Formula  Symmetry  expt.  Theory  Result
AuBaGe  P6₃/mmc, no. 194  -  r2SCAN+rVV10  formation energy -0.71 eV/atom
MgPt2Hg  P4/mmm  -  a learned potential, on a structure that the potential relaxed and DFT didn't  volume by a learned potential, on a structure that it relaxed and DFT didn't 16.02 Å³ per atom; formation energy by a learned potential, on a structure that it relaxed and DFT didn't -0.515 eV per atom; energy above rivals by a learned potential, on a structure that it relaxed and DFT didn't 1 meV per atom
HIRa  P4/nmm, no. 129  -  DD-r2SCANH with spin-orbit coupling  excess of the least direct gap over the band gap by DD-r2SCANH 0.00 eV
NiAs-type PtSb  P6₃/mmc, no. 194  -  r2SCAN  phonon-limited resistivity at 300 K along the best direction 17.16 μΩ cm; ratio of the highest to the lowest resistivity by direction 1.23; phonon-limited resistivity at 77 K by Ziman's formula in r2SCAN 3.98 μΩ cm; rise of the phonon-limited resistivity with temperature at 300 K in r2SCAN 0.342 % per K; Drude lifetime of the electrons at 300 K in r2SCAN 6.3 fs; plasma energy in r2SCAN 6.51 eV
zircon-type scandium phosphate  I4₁/amd, no. 141  linear thermal expansion coefficient 5.5 10⁻⁶/K (zircon, 293 to 1473 K, average over axes, high-temperature XRD)  r2SCAN, quasi-harmonic to first order  mean linear thermal expansion at 300 K by r2SCAN 5.7 10⁻⁶/K; mean linear thermal expansion from 300 to 1000 K by r2SCAN 7.1 10⁻⁶/K; mean Grüneisen parameter at 300 K by r2SCAN 1.07; thermal pressure coefficient at 300 K by r2SCAN 2.72 MPa/K
AuO₂Y  R3̄m, no. 166  -  DD-r2SCANH with spin-orbit coupling  excess of the least direct gap over the band gap by DD-r2SCANH 0.00 eV
MoO₇TeZn₂  P2₁, no. 4  -  r2SCAN  calculated Kane energy of the transition across the least direct gap 1.05 eV
γ-tungsten trioxide  -  electronic permittivity 5 (300 K)  r2SCAN  electronic permittivity 5.33; lowest optical vibration at Γ 35 cm⁻¹; highest vibration at Γ, with the longitudinal shift 1075 cm⁻¹
LiAlSi  F-43m  -  r2SCAN  density 1.99 g/cm³; energy above competing phases -102 meV/atom; cohesive energy 3.53 eV/atom
In₂Rh  Fm3̄m, no. 225  -  PBE  density 8.46 g/cm³; energy above competing phases 43 meV/atom; cohesive energy 3.74 eV/atom; states at Fermi level 0.54 per eV per atom
IrTe2  P-3m1  -  linear response in PBEsol  electron-phonon coupling λ 0.77
CaB4O7  Pmn21  -  HSE06  calculated band gap 8.59 eV
LaRh2Ge7  P4mm  -  r2SCAN  magnetic moment 0.00 μB/atom
AgF₃OTi  Pc, no. 7  -  optB86b-vdW  density 4.73 g/cm³; energy above competing phases -14 meV/atom
Cs₂F₄Pb  I4/mmm, no. 139  -  r2SCAN  electronic permittivity by r2SCAN 2.54
α-cadmium sulfate  -  -  HSE06  calculated band gap 5.26 eV
CaRhBe4Ge2  P4/mmm  -  r2SCAN  formation energy -0.18 eV/atom
SeI2  P4/mmm  -  r2SCAN+rVV10  magnetic moment 0.00 μB/atom
CaCoSi₂  Cmcm, no. 63  -  PBEsol  density 3.96 g/cm³; states at Fermi level 0.57 per eV per atom
alpha-alumina  R3̄c, no. 167  -  r2SCAN with independent particles and HSE06's gap  Abbe number 94.6
TiTa2Se6  P-31m  -  optB86b-vdW  density 7.50 g/cm³; energy above competing phases 8 meV/atom; states at Fermi level 0.49 per eV per atom
Ba(BF4)2  I4/m  -  HSE06  calculated least direct gap 10.11 eV
Mg3BiSb  P3m1  -  HSE06  calculated band gap 0.42 eV
rubidium fluoride  Pm3̄m, no. 221  -  r2SCAN+rVV10  magnetic moment 0.00 μB/atom
H₂Pt₄Si  I4/mmm, no. 139  -  r2SCAN  density 15.63 g/cm³; cohesive energy 4.90 eV/atom; states at Fermi level 0.25 per eV per atom
COTi₃  Imm2, no. 44  -  r2SCAN  formation energy -1.60 eV/atom
SnTeU  P4/nmm, no. 129  volume 27.61 Å³/atom (diffraction)  r2SCAN+rVV10  volume 28.3 Å³/atom
AsSBr  Ama2  -  HSE06+D3  magnetic moment 0.00 μB/atom
BaEuS₆  P4̄, no. 81  -  LDA  depth of absorption at 30.4 nm by TDDFT 65.0 nm; depth of absorption at 58.4 nm by TDDFT 10.8 nm; reflectance at 30.4 nm by TDDFT 0.56 %; reflectance at 58.4 nm by TDDFT 10.8 %; depth of absorption at 30.4 nm over that at 58.4 nm 6.0
ScTe₂Tl  I4/mcm, no. 140  -  r2SCAN+rVV10  lowest optical vibration at Γ 22 cm⁻¹; highest vibration at Γ, with the longitudinal shift 278 cm⁻¹
CdInLiS₂  P3m1, no. 156  -  r2SCAN  calculated band gap 1.96 eV
C₄Cl₂Hg₂N₄Zn₃  C222, no. 21  -  HSE06  calculated least direct gap 4.59 eV